First-principles data

## CrSeBr [C2/m, monoclinic], spins parallel
HSE06 results
net spin moment: 1.0 μB per atom

## CoSc2As [Amm2, orthorhombic], -2.4% biaxial strain in the (010) plane
mBEEF results
near-Fermi-level density of states (DOS, window half-width ≈ 0.2 eV): 0.767 states/eV per atom
mean Fermi velocity ⟨vF⟩: 2.398 10⁵ m/s

## NbBiSn2O6 [R3, rhombohedral]
LDA results
me*: 1.14 mₑ

## SnMnAgTlI6 [R3, rhombohedral]
r2SCAN results
enthalpy of formation: -0.7 eV atom⁻¹

## Ag3KCs2O6 [C2/m, monoclinic]
r2SCAN results
cell volume per atom: 18 Å^3/atom

## Mo5Ta2 [R-3m, rhombohedral], -1% biaxial strain in the (10-10) plane
PET-OMat-S (machine-learned potential) results
E(ε) − E(0): 3.626 meV per atom
direction-averaged in-plane stress σip (positive for tension): -3.577 GPa

## TaHfK2O6 [P4/mmm, tetragonal]
MACE-MPA-0 (machine-learned potential) results
cell volume per atom: 14 Å^3/atom

## ZnAu2Sc [Fm-3m, cubic]
PET-MAD-S 1.6 (machine-learned potential) results
cell volume per atom: 17 Å^3/atom

## In5AsAlP7 [R3m]
r2SCAN results
cell volume per atom: 24 Å^3/atom

## cubic TaNaO3 [Pm-3m, cubic]
LDA results
enthalpy of formation: -2.9 eV atom⁻¹
measured: TaNaO3 (orthorhombic perovskite, Pnma): formation enthalpy = -1378 kJ/mol (powder, 298 K, oxide melt solution calorimetry with thermochemical cycle)

## CrPtF6 [P-1], spins alternating (010) planes
HISS results
computed energy gap: 4.2 eV

## Ru2CeAs2 [I4/mmm, tetragonal], -1% biaxial strain in the (001) plane
PBEsol results
lattice strain perpendicular to the (001) planes: 1.111 %

## Sn2Pb5S7 [Immm, orthorhombic]
PET-MAD-S 1.6 (machine-learned potential) results
cell volume per atom: 26 Å^3/atom

## Sn2Cu3NiCo2 [Pm, monoclinic]
LDA results
net spin moment: 0.2 μB per atom

## VAuO2 [R-3m, rhombohedral], at 15 GPa
PBEsol results
cell volume per atom: 11 Å^3/atom

## Zn6CdTe7 [R3m, rhombohedral]
Stillinger-Weber (force field) results
lowest optical phonon frequency at Γ (imaginary shown as negative): 22.71 cm^-1